DFT results

hexagonal SrCu₂ (P6/mmm) by DFT (r2SCAN) (remark: without LO-TO splitting) => ω_max(Γ) 189 1/cm
tetragonal CuPS₃ (P4₂/mnm), +2.4% [001] uniaxial strain by DD-r2SCANH => computed smallest direct gap 2.511 eV [experiment: unstrained CuPS3 (P42/mnm): band gap = 2.2 eV (298 K, UV-vis diffuse reflectance)]
Ag2ZnPbTe4 (I-4) by SevenNet-l3i5 (machine-learned potential) => C44 10.79 GPa, Voigt-Reuss-Hill Poisson ratio ν_VRH 0.377, polycrystalline P-wave velocity 2.638 km/s, transverse elastic wave velocity in the polycrystal 1.172 km/s, θ_D^el 121.2 K
tetragonal Hf₄PtPd (P4/mmm) by DFT-PBEsol (remark: without LO-TO splitting) => ω_max(Γ) 175 1/cm
monoclinic OsRuFe₂P₈ (C2/m), -1% [001] uniaxial strain by DFT-PBEsol => lowest optical-branch frequency at the BZ center (negative for an imaginary mode) 125.9 1/cm
orthorhombic K₃BiSe₄ (Cmmm) by HSEsol => lowest optical-branch frequency at the BZ center (negative for an imaginary mode) 30.92 1/cm
hexagonal BaCdOS (P6₃mc) by DFT-PBEsol => formation energy -1.7 eV/atom
orthorhombic Li₂CdSiS₂Te₂ (Fmm2) by TASK => effective mass of electrons 0.32 m0